When Al3NPSb in P3m1 (+3% uniaxial strain along [11-20]) is calculated with GGA-PBEsol, the volume per atom is 19.2 Å3/atom.
We ran r2SCAN+rVV10 on SrSn3O4 in Cm and found that its volume per atom is 17.4 Å3/atom.
We ran optB86b-vdW on zirconium monotelluride in Fm-3m and found that its volume per atom is 25.0 Å3/atom. Measurements on ZrTe (P-6m2) find a volume of 23.68 Å³/atom (diffraction).
We ran PET-OMat-S (machine-learned potential) on ordered Hf0.75Zr0.25N in Cmmm (+1% [001] uniaxial strain) and found that its volume per atom is 11.8 Å3/atom.
When the yttrium indium aluminum nitride Y3In2Al3N8 in Cm is calculated with GGA-PBEsol, the volume per atom is 11.7 Å3/atom.
When N8Si3Zr3 in Pm is calculated with GGA-PBE, the volume per atom is 13.7 Å3/atom.
We ran SevenNet-0 (machine-learned potential) on ordered Ba0.5Sr0.25Ca0.25TiO3 in I4/mmm and found that its volume per atom is 12.6 Å3/atom.
We ran GFN1-xTB (tight binding) on Pb5CdTe6 in C2/m (+4.5% uniaxial strain along [010]) and found that its volume per atom is 30.4 Å3/atom.
We ran DFT-LDA on CZTSe in I-42m (biaxial ε_∥ = +0.8%, (001) plane) and found that its volume per atom is 22.2 Å3/atom. When unstrained Cu2ZnSnSe4 (I-42m) is measured, the volume is 22.93 Å³/atom (diffraction).
We ran PBE+D3 on ordered In0.5Ga0.5As0.5Sb0.5 in Pmm2 (biaxial ε_∥ = -2.4%, (100) plane) and found that its volume per atom is 28.2 Å3/atom.
When In3SSe2 in Cm (biaxial ε_∥ = -3%, (001) plane) is calculated with SevenNet-0+D3(BJ) (machine-learned potential), the volume per atom is 27.3 Å3/atom.
We ran PET-OMat-S (machine-learned potential) on ordered HgS0.5Se0.5 in R-3m and found that its volume per atom is 23.1 Å3/atom.